VO2 [Pmc2_1], (001) plane strained biaxially by +4.5%; DFT (PBE) (remark: not the ground state); volume: 11.3 Å³/atom; vs lab value: unstrained VO2 (P21/c): volume = 9.84 Å³/atom (diffraction)
Ge4SSe2Te [Pm], -2.25% uniaxial strain along [010]; GLLB-SC; mean electron effective mass: 0.28 m_e
15R-SiC, (0001) plane strained biaxially by +2.4%; revTPSS; mean electron effective mass: 0.33 m_e; vs lab value: unstrained SiC (15R, R3m): electron mass = 1 m_e
Sn4Co4Dy3 [Immm]; DFT (PBE); lattice constant a: 4.495 Å; lattice constant b: 6.925 Å; lattice constant c: 14.19 Å